Zn₃S₂Te [P3m1, #156], -0.5% biaxial strain in the (0001) plane
functional: PBEsol
theoretical lowest direct band-gap energy E_dir: 0.187 eV

SnAgNiPd [I4̄m2, #119], on the lattice of PdNiCuSn
functional: HSE06
electronic density of states near the Fermi level (within about 0.2 eV): 0.318 states/eV per atom
spin polarization near the Fermi level: 17.66 %
largest single-site spin moment (m_max): 0.096 Bohr magnetons

In₄TlBr₃I₂ [C2/m, #12]
functional: PBEsol
hole conductivity effective mass (directional harmonic mean): 0.289 m₀
VRH shear modulus G: 4.69 GPa
E_VRH: 12.84 GPa
maximum zone-centre vibrational frequency of the computational cell: 97.92 1/cm
alloy formation enthalpy from the C2/m parent compounds Tl₅Br₃I₂ and In₅Br₃I₂: 0.964 meV/atom
isotropic Poisson ratio (VRH): 0.369

CsBH4 [F-43m]
functional: PBEsol
V/N: 15.6 Å³/atom

NbScSe₄ [C2/m, #12]
functional: PBEsol
remark: without LO-TO splitting
highest optical phonon frequency at Γ: 306 1/cm

AlSiO3 [P-31m]
functional: AM05
hole conductivity effective mass (directional harmonic mean): 0.828 m₀

Zn4Se2STe [I-42m]
functional: r2SCAN
static dielectric constant κ: 9.7

FeB-type HfSi, +1.12% shear strain between [010] and [100]
functional: HSE12s
theoretical Eg: 0.00 eV

AlAg₂ [I4/mmm, #139]
functional: optB88-vdW
remark: without LO-TO splitting
highest optical phonon frequency at Γ: 191 1/cm

AlN [R3m, #160], -1.6% uniaxial strain along [0001]
functional: HSE06
theoretical lowest direct band-gap energy E_dir: 5.597 eV
observed: AlN (F-43m): smallest direct gap = 5.93 eV (film, spectroscopic ellipsometry)

β-TeO₃, -1.6% biaxial strain in the (10-10) plane
functional: r2SCAN
c: 12.87 Å
ρ: 6.463 g/cc
average nearest-neighbor distance ⟨dNN⟩: 1.906 Å
d_min(Te–first shell): 1.904 Å
first-shell Te bond distance (max.): 1.914 Å
strain along the (101̄0) plane normal: 0.960 %
observed: unstrained TeO3 (R-3c): a = 4.896, c = 13.022 Å (diffraction), density = 5.07 g/cm³

Ga₂InPdLa [I4̄m2, #119]
functional: PBEsol
elastic constant C33: 147.6 GPa
elastic constant C44: 51.98 GPa
isotropic Poisson ratio (VRH): 0.299
longitudinal wave velocity of the polycrystalline aggregate: 4.289 km/s
vt (polycrystal): 2.295 km/s
Debye characteristic temperature from elastic data: 279.1 K